{"compound": "ordered Hg₀.₅Zn₀.₅Se₀.₅Te₀.₅", "space_group": "P3m1", "method": "Stillinger-Weber (force field)", "compression modulus [GPa]": 55}
{"compound": "HfZrO4", "system": "(010) film, about 10 Å thick (on the ordered crystal's own axes), with S for the outermost O", "method": "PBEsol", "mean nearest-neighbor separation [angstrom]": 2.169, "thickness excluding van der Waals radii [angstrom]": 9.926, "d_NN between a substituted site and the rest of the film [angstrom]": 2.595}
{"compound": "In₃Ga₃Se₅Te", "space_group": "Cm", "system": "freestanding sheet, 2-layer", "method": "PBE+D3(BJ)", "remark": "doubtful", "E_vac − E_VBM [eV]": 5.23}
{"compound": "HfTa2C3", "space_group": "P-3m1", "system": "neutral Ta-on-Hf antisite, 24-atom cell", "method": "PBEsol", "mean radial shift ⟨Δr⟩ of the defect's first neighbours (negative if inward) [angstrom]": -0.030, "maximum atomic displacement in the host lattice [angstrom]": 0.033}
{"compound": "MgHg₂S₃", "space_group": "P3m1", "system": "(112̄0) facet, d_slab = 8.2 Å", "method": "WC", "E_vac − E_VBM [eV]": 5.90}
{"compound": "Zr₂CN", "space_group": "P4/mmm", "system": "B on the N site (B_N), 1-in-8 replacement", "method": "PBEsol", "lattice constant a [angstrom]": 3.275, "c lattice constant [angstrom]": 4.627, "average distance from the dopant site to its 6 nearest neighbors [angstrom]": 2.335, "change in cell volume per atom [%]": 1.241}
{"compound": "Ru₂Al₃", "space_group": "I4/mmm", "method": "PBE", "remark": "doubtful: it includes the strain energy of another functional's geometry", "formation energy [eV atom⁻¹]": -0.67}
{"compound": "ordered AlAs₀.₅P₀.₅", "space_group": "P4̄m2", "system": "neutral P monovacancy (V_P), 64-atom cell, chemical potentials of the pure elements", "method": "LDA", "formation energy E_f [eV]": 4.27}
{"compound": "Nb4W2TaMo3", "space_group": "Amm2", "method": "PET-OMat-S (machine-learned potential)", "v_t (polycrystal) [km/s]": 2.415, "Debye temperature from elastic constants [K]": 314.5}
{"compound": "AgCrS₂", "space_group": "R3m", "method": "LDA", "largest atomic spin magnetic moment [μB]": 3.110, "experiment": "ordered moment 2.66 μB (for Cr, 1.5 K, neutron powder diffraction)"}
{"compound": "B3Al4NAs6", "space_group": "Cm", "method": "r2SCAN", "calculated energy gap between occupied and unoccupied states [eV]": 0.019}
{"compound": "α-SnSe", "space_group": "Pnma", "system": "freestanding sheet, layer number N = 1", "method": "GLLB-SC", "remark": "doubtful", "CBM effective mass [mₑ]": 0.14}
{"compound": "Au", "space_group": "Fm-3m", "system": "(111) surface, 9.4 Å film", "method": "EAM (force field)", "γ_surf [J/m^2]": 0.53, "experiment": "Au (Fm-3m): mean surface energy 1.39 J/m² (at the melting point)"}
{"compound": "CSi₇", "space_group": "Cm", "system": "(010) facet, d_slab = 3.6 Å", "method": "WC", "electron affinity [eV]": 4.41}
{"compound": "ordered TaAs₀.₅P₀.₅", "space_group": "Imm2", "system": "(010) facet, d_slab = 10.2 Å", "method": "PBEsol", "work function φ [eV]": 4.74}
{"compound": "ordered Mn₃Si₀.₇₅Ge₀.₂₅", "space_group": "Pm3̄m", "method": "MACE-MPA-0 (machine-learned potential)", "compression modulus [GPa]": 148}
{"compound": "KHgAs", "space_group": "P6₃/mmc", "method": "r2SCAN", "lattice constant a [angstrom]": 4.562, "c lattice constant [angstrom]": 9.950, "experiment": "a = 4.506, c = 9.976 Å (diffraction)"}
{"compound": "BiNbS2Se2", "space_group": "Pm", "system": "sheet, 2 layers", "method": "HSE06", "remark": "doubtful", "E_vac − E_VBM [eV]": 5.73}
{"compound": "ZrTi₂C", "space_group": "P6₃/mmc", "system": "(112̄0) facet, d_slab = 6.1 Å", "method": "PW91", "remark": "doubtful: it includes the strain energy of another functional's geometry", "γ_surf [J/m^2]": 2.34}
{"compound": "B₈N₄As₃P", "space_group": "R3m", "method": "SevenNet-0 (machine-learned potential)", "remark": "doubtful: it relaxed to a cell whose proportions differ from the given one's by over 8%", "formation energy [eV atom⁻¹]": -0.09}
{"compound": "SiC₃", "space_group": "R3m", "system": "(112̄0) facet, d_slab = 8.5 Å", "method": "PBE+rVV10L", "work function φ [eV]": 4.97}
{"compound": "AlIn₂P₂As", "space_group": "Cm", "method": "MACE-MPA-0 (machine-learned potential)", "compression modulus [GPa]": 71}
{"compound": "KTlI₂", "space_group": "P4/mmm", "system": "(110) facet, d_slab = 15.3 Å", "method": "PBE", "E_vac − E_VBM [eV]": 5.25}
{"compound": "Li₃PSe₄", "space_group": "I4̄2m", "system": "(100) facet, d_slab = 14.9 Å", "method": "HSE06", "calculated E_gap [eV]": 2.21}
{"compound": "orthorhombic GeS", "system": "freestanding sheet, layer number N = 1", "method": "PBE0@PBE", "E_vac − E_VBM [eV]": 5.66, "experiment": "GeS (orthorhombic layered, Pnma): ionisation energy 5.74 eV (XPS)"}
{"compound": "Nb3CP2", "space_group": "R32", "system": "As substituting for P, 1 in 8", "method": "PBEsol", "lattice constant a [angstrom]": 5.627, "c lattice constant [angstrom]": 9.434, "average distance from the dopant site to its 6 nearest neighbors [angstrom]": 2.525, "change in cell volume per atom [%]": 0.911}
{"compound": "LaOH", "space_group": "P4/nmm", "system": "As on the O site (As_O), 1-in-8 replacement", "method": "AM05", "remark": "doubtful", "calculated largest spacing between adjacent energy levels near the Fermi level [eV]": 0.977}
{"compound": "Fe₃Al₂Si₃", "space_group": "P1̄", "system": "(010) facet, d_slab = 11.8 Å", "method": "LDA", "remark": "doubtful: it includes the strain energy of another functional's geometry", "γ_surf [J/m^2]": 2.19}
{"compound": "PdPtS2", "space_group": "P2/m", "system": "(100) surface, 15.3 Å film", "method": "PBEsol", "E_vac − E_VBM [eV]": 5.46}
{"compound": "HfPtSe4", "system": "sheet", "method": "PBEsol", "calculated E_gap [eV]": 0.58}
{"compound": "TaTe₄", "space_group": "P4/mcc", "method": "HSE06", "calculated E_gap [eV]": 0.00, "experiment": "band gap 0 eV (metallic, no gap)"}
{"compound": "AlTaO4", "space_group": "I-4m2", "system": "(100) surface, 3.8 Å film", "method": "HSE06@PBE", "calculated lowest direct band-gap energy E_dir [eV]": 6.424}